{"formula": "NH4In2I3", "sg": "Amm2", "xc": "DD-r2SCANH with spin-orbit coupling", "theoretical E_gap [eV]": 2.38}
{"formula": "zinc cyanamide (ZnCN2)", "sg": "P4_2/mmc", "xc": "HSE", "theoretical E_gap [eV]": 3.42, "experiment": "ZnCN2 (I-42d): band gap 4.32 eV (indirect gap)"}
{"formula": "indium monotelluride (InTe)", "sg": "P4/nmm", "xc": "r2SCAN+rVV10", "theoretical E_gap [eV]": 0.00, "experiment": "InTe (tetragonal TlSe-type, I4/mcm): band gap 0.4 eV (77 K, scanning tunnelling spectroscopy)"}
{"formula": "LiClF2", "sg": "I-42d", "xc": "DD-r2SCANH", "theoretical E_gap [eV]": 7.67}
{"formula": "CaSnTeO6", "sg": "P312", "xc": "GW (G0W0@r2SCAN)", "theoretical E_gap [eV]": 5.41}
{"formula": "MgBe2Cl6", "sg": "C2", "xc": "r2SCAN+rVV10", "theoretical E_gap [eV]": 6.44}
{"formula": "AlZnPS", "sg": "R3m", "xc": "DD-r2SCANH with spin-orbit coupling", "theoretical E_gap [eV]": 3.41}
{"formula": "Bi2OsZr6", "sg": "I4/mmm", "xc": "r²SCAN", "theoretical E_gap [eV]": 0.00}